First-principles data

Within r2SCAN, La2YNi (space group Pnma, orthorhombic) is found to have a volume of 29 Å³/atom.
Kurrol's salt (sodium metaphosphate) (space group P21/c, monoclinic) was studied in r2SCAN, where its volume equals 13 Å³/atom. In the lab, it shows a volume of 13.00 Å³/atom (diffraction).